DFT results

We ran PBEsol on the (11$\bar{2}$0) surface plane of trigonal NiCuSb$_{2}$ (#164) (slab thickness = 4.0 Å) and found that its surface energy σ is 0.9 J/m2.

When tetragonal VFe$_{2}$Co (#123) is calculated with PBEsol (remark: doubtful), the bulk modulus is 213 GPa.

We ran LDA on neutral Va$_\text{O}$ (2-fold site) in alpha-divanadium pentoxide (28-atom host supercell) (remark: doubtful: the moment doesn't fit the electron count, so bands are partly filled on this k-mesh) and found that its total magnetization of the cell is 1.875 μB and its largest local spin magnetic moment μ$_{spin}$ is 0.558 μB.

We ran PBE0@PBE on the (11$\bar{2}$0) surface plane of rhombohedral NaNbO$_{3}$ (sodium metaniobate) (#161) (slab thickness = 8.1 Å) and found that its calculated minimum direct band gap is 5.543 eV. Experiment gives bulk NaNbO3 (Pbcm) a smallest direct gap of 4.45 eV (295 K, spectroscopic ellipsometry).

When the (11$\bar{2}$0) surface plane of trigonal Zn$_{2}$SSe (#156) (slab thickness = 7.7 Å) is calculated with LDA, the surface energy σ is 0.5 J/m2.

We ran PBE on the (11$\bar{2}$0) surface plane of rhombohedral GaAlO$_{3}$ (#148) (slab thickness = 7.3 Å) and found that its ionisation energy is 7.0 eV.

We ran r2SCAN on neutral O$_\text{i}$ in AlB2-type titanium diboride (#191) (24-atom host supercell) and found that its largest atomic shift in the host crystal is 0.213 Å.

When the (101) surface plane of anti-ThCr2Si2-type La$_{2}$BiO$_{2}$ (slab thickness = 11.6 Å) is calculated with r2SCAN, the work function φ is 1.5 eV.

When monoclinic Sb$_{2}$Y$_{3}$Al$_{3}$N$_{8}$ (#6) is calculated with PBEsol (remark: doubtful), the electron effective mass is 0.70 m_0.

When the (100) surface of HfO2 (P42/nmc) (7.2 Å film) is calculated with PW91, the ionisation energy is 5.9 eV.

We ran PBE on the (010) surface plane of monoclinic CdMg$_{3}$O$_{4}$ (#8) (slab thickness = 6.7 Å) and found that its mean nearest-neighbour distance is 1.961 Å, its vertical distance between the film's topmost and bottommost nuclei is 5.389 Å and its minimum atomic pair distance r$_{min}$ is 1.905 Å.

When Cl$_\text{Te}$ in cubic Mg$_{3}$ZnTe$_{4}$ (#215) (1 out of 16) is calculated with SevenNet-l3i5+D3(BJ) (machine-learned potential), the substitution energy E$_{sub}$ is -1.0 eV.

When the (100) surface plane of orthorhombic Ru$_{2}$PSb (#31) (slab thickness = 4.7 Å) is calculated with r2SCAN, the work function φ is 4.7 eV.

We ran PBEsol on the (100) surface plane of orthorhombic Si$_{2}$CGe (#31) (slab thickness = 10.0 Å) and found that its ionisation energy is 4.9 eV.

We ran r2SCAN on a sheet of Ta3NbS8 and found that its work function φ is 6.1 eV.

We ran RPBE on cubic NaCuZn$_{2}$H$_{6}$ (#225) and found that its formation energy is 0.4 eV per atom.

We ran PBEsol on the (111) surface of Ni (Fm-3m) (10.2 Å film) (remark: doubtful: it includes the strain energy of another functional's geometry) and found that its surface energy σ is 2.3 J/m2. In experiments on Ni (Fm-3m), the mean surface energy is 1.94 J/m² (at melting point, in vacuum, zero creep).

When the (100) surface plane of θ-aluminum(III) oxide (slab thickness = 5.8 Å) is calculated with PBE+D3(BJ), the CBM depth below vacuum is 2.8 eV. In experiments on Al2O3 (amorphous), the electron affinity is 3 eV.

We ran PBE on trigonal MgCdZnO$_{3}$ (#164) and found that its bulk modulus is 145 GPa.

When P substituting for C (site 2 of 8) in TiSiC2 (P3m1) (1 in 24) is calculated with LDA (remark: doubtful), the total magnetization of the cell is 0.000 μB and the largest local spin magnetic moment μ$_{spin}$ is 0.000 μB.

When orthorhombic CoIrGa$_{6}$ (#31) is calculated with PBE, the N(E) within ~0.4 eV of E$_{F}$ is 0.323 states/eV per atom.

When orthorhombic In$_{2}$AlBAs$_{4}$ (#25) is calculated with LDA, the atomic volume is 22 Å³ per atom.

When neutral Cu$_\text{i}$ in trigonal SrCd$_{2}$As$_{2}$ (#164) (+1.2% biaxial strain in the (0001) plane of the ordered structure, 30-atom supercell, referenced to the pure elements) is calculated with PBEsol (remark: doubtful), the E$_{f}$ is 1.3 eV.

We ran PET-MAD-S 1.6 (machine-learned potential) on a free-standing 2D crystal of hexagonal TaSe$_{2}$ (tantalum(IV) selenide) (#194) (1L) (remark: doubtful: it includes the strain energy of another functional's geometry) and found that its formation energy is -0.9 eV per atom.